hexagonal BaSi2 [P6/mmm, hexagonal], (11-20) facet, 4.1 Å slab; PBE+D3; WF: 3.34 eV
NiCo2S4 [I41/amd], Pb substituting for Co, 1 in 8; DFT-PBE; substitutional energy: 2.61 eV
orthorhombic Si12C10SnGe [Amm2, orthorhombic]; SCAN (remark: doubtful: it includes the strain energy of another functional's geometry); formation enthalpy: 0.00 eV atom⁻¹
rhombohedral SnGeSSe [R3m, rhombohedral]; HSE06@PBE; computed electronic band gap: 0.29 eV
In3PAsSb [P3m1], (11-20) surface, 4.4 Å film; PBE+D3 (remark: doubtful: it includes the strain energy of another functional's geometry); E_surf: 0.50 J/m2
orthorhombic WMo [Pmmm, orthorhombic]; DFT-PBE; average DOS within approximately ±0.4 eV of the Fermi level: 0.539 states/eV per atom
monoclinic ZrSnSe4 [P2/m, monoclinic], ultrathin sheet, 1 ML; DFT (LDA); average DOS within approximately ±0.2 eV of the Fermi level: 0.218 states/eV per atom
orthorhombic HfZrTi3N5 [Imm2, orthorhombic]; r²SCAN+rVV10 (remark: doubtful: it includes the strain energy of another functional's geometry); formation enthalpy: -2.01 eV atom⁻¹
orthorhombic Ge2Si3 [Imm2, orthorhombic], neutral vacant Si site (site 3 of 6), calculated in a cell of 30 atoms; DFT-PBE; mean outward NN displacement Δr around the defect: -0.143 Å; maximum change in position of a host atom: 0.212 Å
orthorhombic tridymite (SiO2) [C2221, orthorhombic], (110) facet, 13.2 Å slab; HSEsol; computed lowest direct bandgap: 3.129 eV; vs measured: bulk SiO2 (P42/mnm): optical gap = 8.75 eV (single crystal, 290 K, optical absorption threshold)
LaY2AlO6 [R3]; DFT-r2SCAN; a-axis lattice constant: 5.637 Å; lattice constant c: 14.76 Å
PbO, sheet; DFT-PBEsol; average electron effective mass: 0.46 m_e
rhombohedral CdZnS2 [R3m, rhombohedral], (11-20) facet, 5.9 Å slab; DFT-HSE06; computed electronic band gap: 3.15 eV
CoNiB2 [P21/m], (100) surface, 7.4 Å film; DFT-PBEsol; computed electronic band gap: 0.00 eV
PtCuSn2 [Pnnm], (010) surface, 10.7 Å film; DFT-PBE; average DOS within approximately ±0.2 eV of the Fermi level: 0.606 states/eV per atom
NbVO5 [Cm], (010) surface, 7.4 Å film; DFT-r2SCAN; computed electronic band gap: 2.35 eV
AlGaB4N6 [Pm]; DFT-r2SCAN; a-axis lattice constant: 4.780 Å; b lattice parameter: 2.765 Å; lattice constant c: 6.830 Å
MgCdSn2O6 [R3], neutral Cd vacancy, 40-atom cell, from the pure elements; SevenNet-l3i5 (machine-learned potential); E_f: 4.28 eV
Zr5Te4 [I4/m], (110) surface, 7.6 Å film; DFT-r2SCAN; nearest-neighbor distance averaged over all atoms: 2.909 Å; slab thickness d between the centres of the outermost atoms: 5.169 Å; shortest nearest-neighbor distance: 2.891 Å
Li6Sb2Se3S3 [P1]; DFT-PBE; direction-averaged hole mass m_h (harmonic mean): 1.143 m_e; E_mix (ref. Li3SbS3 and Li3SbSe3, both R-3): 4.016 meV per atom
monoclinic NiCu3 [C2/m, monoclinic], (010) facet, 7.5 Å slab; DFT-PBEsol; E_surf: 2.09 J/m2
monoclinic Ge2Bi2SeSTe3 [Cm, monoclinic]; DFT (LDA) (remark: doubtful: it includes the strain energy of another functional's geometry); E_mix (ref. Ge2Bi2Se2Te3 and Ge2Bi2S2Te3, both Cm): 2.470 meV per atom
BaSrSi4 [I-4m2], (100) surface, 9.0 Å film; vdW-DF-cx (remark: doubtful: it includes the strain energy of another functional's geometry); E_surf: 1.02 J/m2
TaMo, film, in (010) orientation,, ≈14-Å-thick layer, film plane {110} in the underlying cubic frame, outermost Ta exchanged for Nb; DFT-PBEsol; WF: 4.64 eV